DFT results

[PET-MAD-S 1.6 (machine-learned potential)] W3Ru3AgAl (space group #25): energy of formation = 0.30 eV per atom
[HSEsol] α-titanium, +6.75% shear deformation between [0001] and [11-20]: calculated band gap = 0.00 eV [experiment: unstrained Ti (P63/mmc): band gap 0 eV (a metal, no gap)]
[r²SCAN+rVV10] NiV2Se6 (space group C2/m): density = 5.899 g/cm³, mean distance to the nearest neighbour = 2.391 Å, lattice constant a = 12.42 Å, lattice constant b = 3.224 Å, lattice constant c = 10.09 Å, β of the conventional cell = 117.8 °
[DFT-r2SCAN] Pb3SnCd2S6 (space group #164): density = 6.651 g/cm³, mean distance to the nearest neighbour = 2.858 Å, lattice constant a = 4.086 Å, lattice constant c = 39.97 Å, mean distance from the S site to its 6 nearest neighbours = 2.890 Å
[MACE-MPA-0 (machine-learned potential)] Cu3Tl2SeS (space group R3m): elastic constant C44 = 14.40 GPa, Poisson's ratio (Hill average) = 0.321, longitudinal speed of sound in a polycrystal = 2.165 km/s, transverse speed of sound in a polycrystal = 1.111 km/s, elastic Debye temperature = 131.8 K
[Stillinger-Weber (force field)] Cd5ZnS4TeSe (space group #6): volume = 25.8 Å³ per atom
[DFT (LDA)] C7H8P2O2 (space group #2) (remark: doubtful): mean electron mass = 1.04 electron masses
[PET-MAD-S 1.6 (machine-learned potential)] Au2SnSb (space group #123), +1.6% axial strain along [110] at fixed cross-section: energy relative to the unstrained cell = 2.415 meV/atom, uniaxial stress, positive in tension = 2.043 GPa
[DFT-r2SCAN] Ti3NiS6 (space group #148), (0001) plane strained biaxially by +0.8%: volume = 17.1 Å³ per atom [experiment: unstrained Ti3NiS6 (R-3): volume 16.95 Å³/atom (diffraction)]
[DFT-r2SCAN] ordered SrZr0.5Ti0.5O3 (space group #14) (remark: doubtful): hole mass (harmonic mean over directions) = 2.563 m_e
[rev-vdW-DF2] GaSeBr7 (space group Pc), +2% uniaxial strain along [100]: mean electron mass = 2.17 electron masses
[DFT (LDA)] Hf2ZrS4Te2 (space group #164) (remark: doubtful: it includes the strain energy of another functional's geometry): energy of formation = -1.46 eV per atom
[MACE-MPA-0 (machine-learned potential)] Sb4Te3 (space group #166): volume = 33.1 Å³ per atom
[DFT-r2SCAN] SrRuO3 (space group I4/mcm): net moment = 0.40 μB per atom [experiment: SrRuO3 (perovskite): saturation moment per atom 0.32 μB (approximate, ground state)]
[DFT-r2SCAN] CaPdP (space group #194), (10-10) plane strained biaxially by +1%: lattice constant c = 8.468 Å, density = 4.859 g/cm³, mean distance to the nearest neighbour = 2.608 Å, shortest distance from Ca to its first shell of neighbours = 3.138 Å, longest distance from Ca to its first shell of neighbours = 3.173 Å, strain normal to the (10-10) plane = -0.693 %
[MACE-MPA-0 (machine-learned potential)] Hf2ZrGeO8 (space group #65): shear modulus (Hill average) = 96.29 GPa, Young's modulus (Hill average) = 247.8 GPa, Poisson's ratio (Hill average) = 0.287, longitudinal speed of sound in a polycrystal = 6.586 km/s, transverse speed of sound in a polycrystal = 3.602 km/s, elastic Debye temperature = 520.9 K
[DFT-PBEsol] Co3Zn (space group #44), cell parameters taken from Rh3Zn: density of states within about 0.2 eV of the Fermi level = 1.298 states/eV per atom, mean Fermi velocity = 1.889 10⁵ m/s, spin polarisation near the Fermi level = -72.12 %, largest spin moment on one atom = 1.731 μB
[DFT-HSE06] W2Co3PtNi2 (space group #25), ε_[001] = -1.5%, uniaxial: calculated band gap = 0.00 eV
[DFT-PBEsol] YRu (space group #221) (remark: without LO-TO splitting): top optical phonon = 164 cm⁻¹
[DFT-r2SCAN] ordered Mg0.2Cd0.8Te (space group #160): hole mass (harmonic mean over directions) = 0.269 m_e
[PBEsol0] Pb3Sn2CdS6 (space group #12): calculated smallest direct gap = 0.979 eV
[DFT-PBEsol] Ba3ZnS4 (space group #167): elastic constant C33 = 76.41 GPa, elastic constant C44 = 19.06 GPa, Poisson's ratio (Hill average) = 0.272, longitudinal speed of sound in a polycrystal = 4.162 km/s, transverse speed of sound in a polycrystal = 2.329 km/s, elastic Debye temperature = 254.2 K
[DFT-PBEsol] Cr3Hf2Ta3C8 (space group #10): bulk modulus = 282 GPa
[CHGNet 0.3.0 (machine-learned potential)] Mn2Ge (space group #194), (0001) plane strained biaxially by +0.75%: volume = 13.1 Å³ per atom
[AM05] La2Ni2SnSiAs2 (space group P4mm): density of states within about 0.2 eV of the Fermi level = 0.610 states/eV per atom
[HSE06+D3(BJ)] C4H6N2O4 (space group P-1) (remark: doubtful): hole mass (harmonic mean over directions) = 4.120 m_e
[DFT-r2SCAN] Ga2AlAs3 (space group #36), -1.5% axial strain along [100] at fixed cross-section: calculated smallest direct gap = 1.391 eV
[DFT-r2SCAN] Ag12CuAu (space group #65): volume = 16.9 Å³ per atom
[TASK] Sr3Hf2Se7 (space group #139), cell parameters taken from Ba3Hf2Se7: calculated smallest direct gap = 1.622 eV
[BLYP] Tl2VSCl5 (space group I4mm), on the lattice of Tl2TaSCl5: calculated band gap = 0.69 eV
[rVV10] C4H6N4O3Se2 (space group #2), (100) plane strained biaxially by -2.4%: mean electron mass = 3.52 electron masses
[r²SCAN+D3(BJ)] C12F8N4S2 (space group #12), at a pressure of 1.5 GPa: longest distance from F to its first shell of neighbours = 1.321 Å, change in volume = -8.066 %